With PBE+D3(BJ), we obtain for GaAlAsSb in P3m1 a volume per atom of 25.7 Å³ per atom.
Calculations on MgCd3S2Te2 in P3m1 with PBE0 yield a calculated band gap of 1.75 eV.
Calculations on rocksalt NaF with PBE yield a volume per atom of 12.9 Å³ per atom. Measurements on it find a volume of 12.44 Å³/atom (303 K, diffraction).
With PBE, we obtain for ZrW₂Mo in P2/m (shear strain of +1.5% between the [001] and [010] directions) an electronic density of states near the Fermi level (within about 0.2 eV) of 0.791 states/eV per atom, a mean carrier speed at the Fermi energy of 4.893 10⁵ m/s, a strain-induced change in total energy of 0.926 meV per atom and a shear stress component of 1.149 GPa.
With MACE-MPA-0+D3(BJ) (machine-learned potential), we obtain for NaBiTi2O6 in P4mm (remark: doubtful: it relaxed to a cell whose proportions differ from the given one's by over 8%; without LO-TO splitting) a highest optical phonon frequency at Γ of 761 cm^-1.
Calculations on LiNbCl₆ in R-3 (uniaxial [0001] strain of -2.4%) with LDA yield a me* of 1.34 mₑ.
Calculations on Si₂GeO₆ in C2 ((010) plane strained biaxially by -1.6%) with LDA yield a calculated minimum direct energy gap of 4.677 eV.
With r2SCAN, we obtain for fluorite-type HgF₂ a volume per atom of 14.3 Å³ per atom. In the lab, it shows a volume of 14.17 Å³/atom (diffraction).
With PBEsol, we obtain for wurtzite ZnS in P6₃mc ((11-20) plane strained biaxially by -1.2%) a calculated minimum direct energy gap of 1.988 eV. When unstrained ZnS (2H, P63mc) is measured, the band gap is 3.91 eV (2 K, gap at Gamma).
With PBEsol, we obtain for ZrTa₆C₇ in R-3m (uniaxial [0001] strain of -2%) an a-axis length of 3.177 Å, a unit-cell edge length c of 53.13 Å, a ρ_calc of 13.53 g cm⁻³, a nearest-neighbor distance averaged over all atoms of 2.220 Å, a smallest first-neighbour distance of carbon of 2.212 Å and a longest center-to-vertex distance in the C coordination polyhedron of 2.290 Å.
With PBE, we obtain for TiSiO₄ in I4₁md a relative permittivity εr (electronic contribution, averaged over directions) of 5.892 and a polarization-averaged long-wavelength refractive index of 2.427.
Calculations on K₂BiAsSnS₆ in P3 with LDA yield a me* of 0.65 mₑ.
With PBEsol, we obtain for Ni₂GeSi in P2₁/m ((001) plane strained biaxially by +1%) an electronic density of states near the Fermi level (within about 0.4 eV) of 0.281 states/eV per atom, a strain-induced change in total energy of 1.969 meV per atom and a ⟨σ∥⟩ (tension positive) of 2.748 GPa.
Calculations on Hg₄S₂SeTe in P3m1 with LDA yield a lowest optical-branch frequency at the BZ center (negative for an imaginary mode) of 12.60 cm^-1.
With rSCAN, we obtain for CuCo₅Te₈ in F-43m a calculated band gap of 0.00 eV.
Calculations on CrSi₂ in P6₄22 ((0001) plane strained biaxially by -2.25%) with PBE yield an out-of-plane strain ε⊥ for the (0001) orientation of 1.235 %.
With PBEsol, we obtain for Co₃Pt₂Cu₃ in P4mm ((001) plane strained biaxially by -2%) an out-of-plane strain ε⊥ for the (001) orientation of 2.521 %.
With HSE06, we obtain for YSc2In2N5 in Imm2 a calculated minimum direct energy gap of 2.065 eV.
With PBE, we obtain for GaSc₃N₄ in Pmm2 (P = 8 GPa) an a-axis length of 3.562 Å, a lattice parameter b of 4.454 Å, a unit-cell edge length c of 6.293 Å, a ρ_calc of 4.335 g cm⁻³, a nearest-neighbor distance averaged over all atoms of 2.050 Å and a smallest first-neighbour distance of scandium of 2.043 Å.
With r2SCAN, we obtain for Ba₂TiSnO₆ in Pmm2 (+1.6% strain along the [001] axis, no transverse cell relaxation) (remark: doubtful) a directional harmonic mean hole mass ⟨1/mh*⟩⁻¹ of 1.184 mₑ.
Calculations on rutile (TiO₂) ((001) plane strained biaxially by +1.5%) with LDA yield a volume per atom of 10.2 Å³ per atom. As measured, unstrained TiO2 (P42/mnm) has a volume of 10.39 Å³/atom (diffraction).
With LDA, we obtain for BiSbSTe₂ in R3m ((0001) plane strained biaxially by -1.2%) a directional harmonic mean hole mass ⟨1/mh*⟩⁻¹ of 0.202 mₑ.
With PBE+U, we obtain for BaBi₂Ni₂O₇ in R32 a net magnetic moment μ of 0.00 μ_B/atom.
With PET-MAD-S 1.6 (machine-learned potential), we obtain for rocksalt VC ((001) plane strained biaxially by +1.6%) (remark: without LO-TO splitting) a highest optical phonon frequency at Γ of 507 cm^-1.